Relaxed structures from a DFT study of interstitial Li in CdSe (P63mc)

They can include metastable forms and reference structures, such as a clean host or a free molecule. Learned potentials proposed many of the starting structures, and made any amorphous part.

A periodic cell (Cd24LiSe24, charge +1), relaxed in r2SCAN+rVV10:
49
Lattice="8.6326 0 -7.0431 -4.3163 7.476 -7.0431 4.3163 7.476 7.0431" pbc="T T T"
Li 4.335 7.528 -12.669
Se 4.348 4.959 -7.923
Se 2.149 8.719 -7.923
Se 6.501 8.75 -7.926
Cd 2.21 6.235 -7.052
Cd 6.461 6.261 -7.056
Cd 4.318 9.937 -7.056
Se 8.659 2.454 -4.463
Se -2.182 6.277 -4.461
Se 6.562 13.745 -4.462
Se 4.31 2.509 -4.4
Se 6.481 6.228 -4.421
Se 2.182 6.269 -4.419
Se 8.674 9.942 -4.399
Se 0.061 10.001 -4.406
Se 4.373 9.979 -4.423
Cd 0.03 5.016 -3.593
Cd 8.647 4.998 -3.581
Cd 4.356 12.472 -3.585
Cd 2.164 1.269 -3.499
Cd 6.446 1.294 -3.498
Cd 4.322 5 -3.526
Cd 6.508 8.713 -3.528
Cd -2.068 8.777 -3.503
Cd 2.214 8.755 -3.526
Cd 8.669 12.402 -3.501
Cd 0.049 12.481 -3.508
Se 8.562 4.933 -0.939
Se 4.314 4.976 -0.887
Se 0.015 5.107 -0.949
Se 2.183 8.745 -0.887
Se 6.51 8.709 -0.886
Se 4.427 12.416 -0.941
Se 0.028 12.492 -0.853
Se 2.128 1.23 -0.841
Se 10.847 8.693 -0.84
Cd 0.005 2.664 -0.116
Cd 10.69 6.137 -0.101
Cd 2.306 13.631 -0.1
Cd 4.304 2.493 -0.002
Cd 6.451 6.231 0.004
Cd 2.199 6.266 0.003
Cd 4.354 9.937 -0.003
Cd 8.661 9.94 0.002
Cd 0.033 9.982 0.005
Se 2.195 6.223 2.647
Se 6.514 6.26 2.646
Se 4.328 9.986 2.644
Cd 2.197 8.711 3.544

A periodic cell (Cd24LiSe24, charge +1), relaxed in r2SCAN+rVV10 with forces of up to 0.12 eV/Å left:
49
Lattice="8.6326 0 -7.0431 -4.3163 7.476 -7.0431 4.3163 7.476 7.0431" pbc="T T T"
Cd 4.346 5.006 -10.503
Cd 2.166 8.702 -10.488
Cd 6.46 8.745 -10.51
Se 6.42 8.706 -7.853
Se 4.304 5.014 -7.843
Se 2.186 8.68 -7.826
Cd 2.014 6.127 -7.091
Cd 6.578 6.163 -7.104
Cd 4.301 10.118 -7.102
Cd 4.318 2.506 -6.984
Cd 8.632 2.46 -6.988
Cd 0.002 9.932 -6.998
Cd 8.587 9.963 -6.999
Cd 6.477 13.738 -6.99
Li 4.23 7.501 -5.445
Se 2.22 6.263 -4.4
Se 6.432 6.279 -4.413
Se 4.318 9.91 -4.409
Se -0.031 9.999 -4.355
Se 8.672 10.005 -4.358
Se 4.337 2.471 -4.343
Se 8.612 2.507 -4.343
Se -2.135 6.255 -4.35
Se 6.485 13.693 -4.345
Cd 2.18 1.237 -3.464
Cd 0.011 4.979 -3.525
Cd 8.641 5.006 -3.527
Cd 4.315 12.457 -3.527
Cd 4.345 4.929 -3.436
Cd 2.084 8.771 -3.436
Cd 6.553 8.773 -3.444
Se 0.073 4.935 -0.885
Se 8.61 5.091 -0.885
Se 4.204 12.391 -0.886
Se 2.158 1.229 -0.826
Se 4.32 4.958 -0.819
Se 2.116 8.709 -0.822
Se 6.473 8.742 -0.826
Se 10.779 8.742 -0.834
Se -0.042 12.447 -0.837
Cd 2.177 6.225 0.045
Cd 4.288 9.921 0.045
Cd 2.097 13.698 0.047
Cd 6.434 6.257 0.052
Se 6.473 6.228 2.684
Se 2.155 6.264 2.679
Se 4.354 9.97 2.678
Cd 4.305 5.014 3.568
Cd 2.188 8.75 3.569

A periodic cell (Cd24LiSe24, charge +1), relaxed in r2SCAN+rVV10 with forces of up to 0.15 eV/Å left:
49
Lattice="8.6326 0 -7.0431 -4.3163 7.476 -7.0431 4.3163 7.476 7.0431" pbc="T T T"
Cd 2.175 8.695 -10.578
Se 4.281 4.907 -7.941
Se 6.489 8.644 -7.929
Se 2.148 8.696 -7.934
Cd 8.594 2.393 -7.054
Cd 2.177 6.215 -7.05
Cd 6.418 6.165 -7.052
Cd 6.526 13.653 -7.064
Cd -0.004 9.925 -7.031
Cd 4.326 9.855 -7.026
Se 8.658 2.437 -4.426
Se 4.339 2.468 -4.407
Se -2.167 6.169 -4.425
Se 2.171 6.159 -4.405
Se 6.486 6.191 -4.404
Se 0.013 9.887 -4.39
Se 4.301 9.922 -4.387
Se 8.602 9.928 -4.398
Se 6.469 13.686 -4.431
Cd -0.002 4.918 -3.598
Cd 8.653 4.939 -3.605
Cd 4.308 12.441 -3.607
Cd 2.206 1.225 -3.527
Cd 4.337 4.947 -3.492
Cd 2.163 8.642 -3.5
Cd -2.149 8.653 -3.526
Cd 6.461 8.679 -3.501
Cd 10.754 8.714 -3.529
Cd 0.001 12.356 -3.497
Cd 8.615 12.426 -3.54
Se 8.761 4.848 -0.96
Se -0.104 4.862 -0.955
Se 4.306 12.535 -0.96
Se 2.154 1.226 -0.902
Se 10.751 8.654 -0.904
Se 0.028 12.37 -0.88
Se 4.327 4.975 -0.832
Se 2.193 8.616 -0.843
Se 6.413 8.627 -0.838
Cd 2.013 6.048 -0.087
Cd 6.66 6.061 -0.121
Cd 4.285 10.098 -0.138
Cd 0.011 9.871 0.005
Cd 8.595 9.901 -0.002
Cd 2.127 13.698 -0.014
Li 4.388 7.409 1.158
Se 4.32 9.861 2.545
Se 2.22 6.215 2.577
Se 6.414 6.21 2.558

A periodic cell (Cd24LiSe24, charge +1), relaxed in r2SCAN+rVV10 with forces of up to 0.23 eV/Å left:
49
Lattice="8.6326 0 -7.0431 -4.3163 7.476 -7.0431 4.3163 7.476 7.0431" pbc="T T T"
Cd 4.405 4.981 -10.54
Se 2.056 8.657 -7.968
Se 4.323 4.998 -7.914
Se 6.478 8.718 -7.885
Cd 4.194 9.837 -7.136
Cd 4.268 2.52 -7.03
Cd 2.151 6.188 -7.03
Cd 6.492 6.21 -7.017
Cd -0.044 9.96 -7.01
Li 6.383 11.426 -5.735
Se 4.413 10.011 -4.454
Se 4.322 2.468 -4.397
Se 8.676 2.484 -4.364
Se -2.103 6.23 -4.386
Se 2.221 6.242 -4.399
Se 6.514 6.169 -4.373
Se 0.038 9.977 -4.367
Se 8.598 9.98 -4.445
Se 6.508 13.657 -4.443
Cd 6.497 1.255 -3.565
Cd 2.218 8.738 -3.569
Cd 2.165 1.246 -3.491
Cd 0.066 5.008 -3.504
Cd 4.343 4.953 -3.497
Cd 8.682 4.968 -3.453
Cd 6.492 8.639 -3.491
Cd -2.111 8.71 -3.495
Cd 0.002 12.457 -3.457
Cd 4.287 12.503 -3.467
Se 2.143 1.208 -0.852
Se 0.033 5.014 -0.864
Se 4.353 4.959 -0.857
Se 2.262 8.674 -0.925
Se 6.495 8.663 -0.864
Se 10.801 8.898 -0.933
Se 4.3 12.438 -0.851
Se 8.728 4.942 -0.782
Se -0.07 12.418 -0.794
Cd 10.812 6.478 -0.088
Cd 0.118 9.853 -0.073
Cd 0.056 2.541 0.034
Cd 2.203 6.203 0.031
Cd 6.516 6.172 0.034
Cd 4.369 9.95 0.016
Cd 2.128 13.668 0.019
Se 4.351 9.997 2.649
Se 2.178 6.24 2.679
Se 6.46 6.231 2.677
Cd 2.188 8.753 3.462

A periodic cell (Cd24LiSe24, charge +1), relaxed in r2SCAN+rVV10 with forces of up to 0.18 eV/Å left:
49
Lattice="8.6326 0 -7.0431 -4.3163 7.476 -7.0431 4.3163 7.476 7.0431" pbc="T T T"
Cd 4.4 5.001 -10.505
Cd 2.216 8.692 -10.534
Se 2.248 8.649 -7.868
Se 6.447 8.659 -7.852
Se 4.386 5.071 -7.834
Cd 1.994 6.075 -7.178
Cd 6.77 6.118 -7.086
Cd 4.338 10.14 -7.134
Cd 4.359 2.533 -7.029
Cd 0.06 9.909 -7.024
Cd 8.628 9.943 -7.019
Cd 6.531 13.733 -7.008
Li 4.35 7.328 -6.036
Se 2.27 6.246 -4.495
Se 4.354 9.893 -4.469
Se 4.376 2.446 -4.387
Se 8.67 2.49 -4.374
Se -2.09 6.239 -4.384
Se 6.467 6.26 -4.439
Se 0.014 9.963 -4.382
Se 8.708 9.998 -4.374
Se 6.533 13.672 -4.362
Cd 0.085 4.98 -3.609
Cd 8.674 5.001 -3.581
Cd 4.34 12.42 -3.609
Cd 4.352 4.906 -3.493
Cd -2.126 8.718 -3.473
Cd 2.158 8.726 -3.509
Cd 6.565 8.766 -3.502
Cd 0.021 12.456 -3.513
Se 0.186 4.877 -0.959
Se 4.206 12.338 -0.958
Se 2.225 1.199 -0.876
Se 4.385 4.927 -0.872
Se 8.669 5.097 -0.934
Se 2.141 8.679 -0.881
Se 6.525 8.749 -0.874
Se 10.82 8.738 -0.859
Se -0.006 12.424 -0.872
Cd 0.067 2.412 0.023
Cd 2.256 6.204 0.008
Cd 6.485 6.258 -0.008
Cd 4.314 9.876 0.006
Cd 2.134 13.677 0.016
Se 6.495 6.204 2.626
Se 2.198 6.251 2.64
Se 4.386 9.951 2.637
Cd 2.224 8.733 3.544
Cd 6.528 8.684 3.525

A periodic cell (Cd48LiSe48, charge +1), relaxed in r2SCAN+rVV10:
97
Lattice="0 0 14.0861 12.9489 7.476 0 0 14.9521 0" pbc="T T T"
Li 12.942 7.507 1.442
Se 4.344 2.509 2.625
Se 2.161 6.205 2.637
Se 6.495 6.245 2.637
Se 10.852 6.264 2.595
Se -0.001 9.935 2.627
Se 12.947 9.906 2.592
Se 4.293 9.98 2.638
Se 8.604 9.983 2.627
Se 2.097 13.743 2.594
Se 6.453 13.72 2.637
Se 10.786 13.682 2.638
Se 8.653 17.455 2.637
Cd 4.34 4.994 3.52
Cd 8.651 4.995 3.503
Cd 2.156 8.697 3.52
Cd 6.453 8.737 3.521
Cd 12.947 12.446 3.505
Cd 4.297 12.472 3.503
Cd 8.607 12.469 3.521
Cd 6.494 16.212 3.52
Cd 10.791 16.174 3.52
Cd 2.227 1.291 3.569
Cd 10.721 8.764 3.572
Cd 0.002 12.379 3.57
Se 8.644 4.99 6.141
Se 12.947 12.445 6.143
Se 4.301 12.467 6.141
Se 2.156 1.246 6.189
Se 4.32 4.978 6.157
Se 2.152 8.719 6.156
Se 6.475 8.727 6.157
Se 10.789 8.721 6.191
Se 0 12.458 6.19
Se 8.626 12.454 6.158
Se 6.47 16.203 6.157
Se 10.795 16.196 6.156
Cd 2.159 6.225 7.016
Cd 6.477 6.232 7.016
Cd 4.311 9.969 7.017
Cd 6.469 13.708 7.017
Cd 10.787 13.701 7.016
Cd 8.634 17.444 7.016
Cd 4.322 2.495 7.054
Cd -0.001 9.956 7.052
Cd 8.623 9.971 7.054
Cd 12.947 9.972 7.063
Cd 2.161 13.704 7.06
Cd 10.786 21.178 7.061
Se 4.3 2.482 9.698
Se 2.164 6.236 9.659
Se 6.461 6.229 9.66
Se 4.319 9.956 9.661
Se 8.642 9.958 9.699
Se 12.944 9.963 9.708
Se 2.153 13.706 9.705
Se 6.483 13.705 9.661
Se 10.779 13.712 9.66
Se 8.625 17.431 9.66
Se 12.946 17.451 9.696
Se 10.791 21.18 9.705
Cd 4.31 4.982 10.543
Cd 8.612 4.971 10.502
Cd 2.16 8.722 10.543
Cd 6.472 8.715 10.544
Cd 4.331 12.448 10.503
Cd 8.633 12.458 10.544
Cd 12.946 12.48 10.499
Cd 6.47 16.191 10.543
Cd 10.784 16.198 10.543
Cd 2.151 1.242 10.589
Cd 10.79 8.716 10.59
Cd 12.947 19.933 10.582
Se 4.292 4.963 13.191
Se 2.156 8.743 13.19
Se 6.493 8.706 13.192
Se 4.414 12.398 13.156
Se 8.649 12.439 13.192
Se 12.944 12.584 13.153
Se 6.444 16.182 13.191
Se 10.785 16.22 13.191
Se 8.525 19.873 13.156
Se 12.947 19.977 13.247
Se 2.098 1.214 13.256
Se 10.835 8.684 13.257
Cd 12.938 10.145 13.984
Cd 2.297 13.613 13.992
Cd 10.645 21.08 13.994
Cd 6.423 6.228 14.084
Cd 2.184 6.265 14.084
Cd 4.334 9.924 14.084
Cd 8.648 9.95 14.07
Cd 6.518 13.705 14.084
Cd 10.756 13.743 14.084
Cd 4.288 17.426 14.067
Cd 8.604 17.397 14.083
Cd 12.946 17.454 14.07

A periodic cell (Cd48LiSe48, charge +1), relaxed in r2SCAN+rVV10:
97
Lattice="0 0 14.0861 12.9489 7.476 0 0 14.9521 0" pbc="T T T"
Cd 2.153 6.231 0.021
Cd 6.48 6.234 0.02
Cd 4.315 9.977 0.02
Cd 8.642 9.979 0.008
Cd 4.316 17.437 0.01
Cd 12.938 17.454 0.016
Se 10.797 6.233 2.617
Se 8.624 9.968 2.65
Se 12.943 9.96 2.617
Se 2.148 13.716 2.617
Se 6.477 13.716 2.616
Se 10.778 13.712 2.617
Se 8.632 17.439 2.618
Se 4.314 2.502 2.652
Se 2.156 6.234 2.663
Se 6.468 6.234 2.663
Se 0.007 9.964 2.658
Se 4.309 9.968 2.663
Cd 2.151 1.25 3.499
Cd 4.311 4.984 3.532
Cd 2.155 8.722 3.545
Cd 6.471 8.728 3.527
Cd 10.788 8.719 3.497
Cd -0.001 12.465 3.5
Cd 4.312 12.483 3.459
Cd 8.626 12.467 3.497
Cd 12.927 12.451 3.459
Cd 6.475 16.201 3.499
Cd 10.785 16.197 3.499
Cd 8.646 19.93 3.463
Se 2.152 1.271 6.148
Se 10.764 8.709 6.145
Se 0.013 12.446 6.148
Se 12.843 12.405 6.116
Se 8.606 12.451 6.145
Se 4.308 12.573 6.116
Se 6.47 16.222 6.146
Se 10.804 16.191 6.148
Se 8.713 19.888 6.119
Se 4.308 5.028 6.199
Se 2.199 8.691 6.214
Se 6.43 8.707 6.194
Cd 6.595 6.162 6.944
Cd 4.316 10.132 6.944
Cd 4.313 2.505 7.027
Cd 2.013 6.137 6.95
Cd 12.922 9.925 7.04
Cd 0.011 9.958 7.025
Cd 8.614 9.962 7.02
Cd 2.123 13.744 7.041
Cd 6.495 13.744 7.04
Cd 10.737 13.715 7.041
Cd 8.645 17.409 7.04
Cd 10.827 21.184 7.039
Li 4.25 7.499 8.599
Se 2.211 6.266 9.648
Se 6.417 6.275 9.639
Se 4.314 9.911 9.643
Se 0.026 2.506 9.681
Se 10.771 6.253 9.68
Se 8.663 9.994 9.666
Se 2.152 13.687 9.682
Se 6.478 13.687 9.68
Se 10.811 13.732 9.681
Se 4.317 17.42 9.671
Se 8.606 17.462 9.681
Se 12.918 17.468 9.671
Cd 4.325 4.906 10.623
Cd 0.003 4.991 10.557
Cd 8.62 4.999 10.551
Cd 10.812 8.744 10.565
Cd 2.076 8.776 10.625
Cd 6.553 8.777 10.618
Cd 4.314 12.459 10.555
Cd 8.657 12.479 10.565
Cd 2.164 16.178 10.568
Cd 6.47 16.178 10.567
Cd 10.765 16.223 10.569
Cd 12.923 19.954 10.569
Se 2.164 1.249 13.202
Se 0.011 4.995 13.192
Se 4.316 4.989 13.239
Se 8.618 4.996 13.187
Se 2.156 8.726 13.239
Se 6.473 8.728 13.235
Se 10.787 8.732 13.2
Se 4.315 12.45 13.19
Se 8.635 12.461 13.2
Se 6.467 16.201 13.202
Se 10.792 16.21 13.204
Se 12.943 19.935 13.204
Cd 0.003 2.494 14.061
Cd 10.787 6.238 14.061
Cd 2.155 13.707 14.062
Cd 6.476 13.707 14.06
Cd 10.791 13.715 14.061
Cd 8.627 17.45 14.062

A periodic cell (Cd24LiSe24, charge +1), relaxed in HSE06:
49
Lattice="8.6326 0 -7.0431 -4.3163 7.476 -7.0431 4.3163 7.476 7.0431" pbc="T T T"
Li 4.336 7.523 -12.664
Se 4.351 4.957 -7.921
Se 2.144 8.716 -7.922
Se 6.497 8.752 -7.924
Cd 2.213 6.231 -7.054
Cd 6.462 6.263 -7.055
Cd 4.313 9.935 -7.055
Se 8.66 2.442 -4.47
Se -2.191 6.285 -4.468
Se 6.574 13.755 -4.468
Se 4.31 2.514 -4.398
Se 6.487 6.226 -4.421
Se 2.182 6.269 -4.421
Se 8.677 9.943 -4.397
Se 0.061 10.006 -4.403
Se 4.375 9.984 -4.42
Cd 0.026 5.021 -3.593
Cd 8.648 4.991 -3.586
Cd 4.368 12.475 -3.589
Cd 2.164 1.271 -3.499
Cd 6.442 1.297 -3.496
Cd 4.324 5.005 -3.526
Cd 6.511 8.712 -3.527
Cd -2.063 8.78 -3.499
Cd 2.216 8.754 -3.527
Cd 8.669 12.398 -3.497
Cd 0.052 12.485 -3.507
Se 8.558 4.93 -0.942
Se 4.307 4.974 -0.885
Se 0.01 5.104 -0.946
Se 2.183 8.749 -0.886
Se 6.51 8.705 -0.887
Se 4.427 12.414 -0.944
Se 2.122 1.227 -0.838
Se 10.849 8.692 -0.836
Se 0.023 12.497 -0.847
Cd 0.005 2.667 -0.117
Cd 10.681 6.136 -0.106
Cd 2.309 13.627 -0.107
Cd 4.301 2.49 -0.002
Cd 6.447 6.228 0.002
Cd 2.196 6.268 0.001
Cd 4.357 9.935 -0.001
Cd 8.661 9.937 0.003
Cd 0.032 9.982 0.004
Se 2.193 6.221 2.647
Se 6.522 6.26 2.647
Se 4.327 9.993 2.648
Cd 2.198 8.709 3.543

A periodic cell (Cd24LiSe24, net moment 1 μB), relaxed in HSE06:
49
Lattice="8.6326 0 -7.0431 -4.3163 7.476 -7.0431 4.3163 7.476 7.0431" pbc="T T T"
Li 4.337 7.524 -12.665
Se 4.349 4.956 -7.92
Se 2.142 8.715 -7.921
Se 6.496 8.752 -7.922
Cd 2.213 6.231 -7.053
Cd 6.46 6.263 -7.055
Cd 4.312 9.934 -7.054
Se 8.661 2.439 -4.47
Se -2.191 6.287 -4.468
Se 6.576 13.756 -4.466
Se 4.309 2.515 -4.399
Se 6.488 6.225 -4.421
Se 2.183 6.269 -4.42
Se 8.678 9.942 -4.398
Se 0.064 10.007 -4.404
Se 4.376 9.985 -4.42
Cd 0.023 5.023 -3.594
Cd 8.65 4.988 -3.586
Cd 4.37 12.479 -3.589
Cd 2.164 1.271 -3.497
Cd 6.443 1.298 -3.495
Cd 4.324 5.006 -3.527
Cd 6.511 8.712 -3.529
Cd -2.062 8.781 -3.498
Cd 2.217 8.755 -3.527
Cd 8.67 12.399 -3.497
Cd 0.053 12.486 -3.506
Se 8.555 4.927 -0.944
Se 4.306 4.973 -0.887
Se 0.009 5.108 -0.949
Se 2.183 8.748 -0.887
Se 6.51 8.703 -0.889
Se 4.429 12.412 -0.945
Se 2.121 1.227 -0.838
Se 10.849 8.69 -0.837
Se 0.022 12.495 -0.848
Cd 0.004 2.669 -0.116
Cd 10.68 6.135 -0.103
Cd 2.309 13.627 -0.106
Cd 4.298 2.49 -0.002
Cd 6.447 6.228 0.002
Cd 2.195 6.267 0.002
Cd 4.357 9.936 0
Cd 8.662 9.936 0.002
Cd 0.031 9.983 0.004
Se 2.194 6.222 2.647
Se 6.522 6.261 2.646
Se 4.328 9.993 2.646
Cd 2.199 8.71 3.546

A periodic cell (Cd24LiSe24, charge +1), relaxed in DD-RSH-CAM:
49
Lattice="8.6326 0 -7.0431 -4.3163 7.476 -7.0431 4.3163 7.476 7.0431" pbc="T T T"
Li 4.336 7.523 -12.666
Se 4.352 4.956 -7.92
Se 2.143 8.715 -7.921
Se 6.497 8.754 -7.923
Cd 2.215 6.231 -7.053
Cd 6.462 6.265 -7.054
Cd 4.312 9.934 -7.054
Se 8.66 2.436 -4.474
Se -2.196 6.289 -4.471
Se 6.579 13.758 -4.471
Se 4.307 2.514 -4.397
Se 6.488 6.224 -4.42
Se 2.18 6.268 -4.42
Se 8.678 9.941 -4.397
Se 0.063 10.008 -4.403
Se 4.376 9.985 -4.419
Cd 0.021 5.025 -3.596
Cd 8.648 4.985 -3.589
Cd 4.373 12.478 -3.592
Cd 2.163 1.27 -3.497
Cd 6.44 1.299 -3.495
Cd 4.323 5.005 -3.526
Cd 6.511 8.711 -3.528
Cd -2.061 8.781 -3.498
Cd 2.216 8.754 -3.527
Cd 8.669 12.396 -3.496
Cd 0.053 12.486 -3.505
Se 8.553 4.926 -0.946
Se 4.306 4.973 -0.885
Se 0.01 5.111 -0.949
Se 6.512 8.704 -0.886
Se 2.183 8.75 -0.886
Se 4.433 12.411 -0.947
Se 2.118 1.225 -0.833
Se 10.854 8.689 -0.832
Se 0.023 12.501 -0.843
Cd 0.005 2.673 -0.119
Cd 10.676 6.133 -0.108
Cd 2.314 13.624 -0.11
Cd 4.299 2.49 -0.002
Cd 6.447 6.228 0.002
Cd 2.196 6.269 0.002
Cd 4.358 9.935 0
Cd 8.663 9.936 0.002
Cd 0.032 9.984 0.004
Se 2.192 6.22 2.649
Se 6.523 6.26 2.649
Se 4.326 9.994 2.65
Cd 2.198 8.708 3.546

A periodic cell (Cd24LiSe24, net moment 1 μB), relaxed in DD-RSH-CAM:
49
Lattice="8.6326 0 -7.0431 -4.3163 7.476 -7.0431 4.3163 7.476 7.0431" pbc="T T T"
Li 4.337 7.524 -12.666
Se 4.35 4.955 -7.918
Se 2.141 8.714 -7.919
Se 6.496 8.753 -7.92
Cd 2.214 6.231 -7.052
Cd 6.46 6.265 -7.054
Cd 4.311 9.933 -7.053
Se 8.661 2.433 -4.474
Se -2.197 6.29 -4.472
Se 6.581 13.76 -4.469
Se 4.307 2.515 -4.399
Se 6.489 6.224 -4.421
Se 2.182 6.269 -4.419
Se 8.679 9.94 -4.398
Se 0.065 10.008 -4.405
Se 4.377 9.987 -4.419
Cd 0.018 5.026 -3.598
Cd 8.65 4.982 -3.59
Cd 4.376 12.482 -3.592
Cd 2.163 1.271 -3.494
Cd 6.441 1.299 -3.494
Cd 4.324 5.006 -3.527
Cd 6.511 8.711 -3.529
Cd -2.06 8.782 -3.496
Cd 2.217 8.755 -3.527
Cd 8.67 12.397 -3.495
Cd 0.053 12.487 -3.504
Se 0.009 5.115 -0.953
Se 8.549 4.924 -0.947
Se 4.306 4.973 -0.887
Se 2.183 8.749 -0.887
Se 6.511 8.703 -0.889
Se 4.435 12.409 -0.948
Se 2.117 1.224 -0.834
Se 10.853 8.688 -0.832
Se 0.022 12.499 -0.845
Cd 0.004 2.675 -0.118
Cd 10.675 6.132 -0.105
Cd 2.314 13.624 -0.109
Cd 4.296 2.489 -0.003
Cd 6.446 6.227 0.003
Cd 2.195 6.268 0.003
Cd 4.358 9.935 0.001
Cd 8.664 9.935 0.002
Cd 0.031 9.985 0.004
Se 2.194 6.221 2.648
Se 6.524 6.261 2.648
Se 4.328 9.994 2.648
Cd 2.2 8.709 3.549
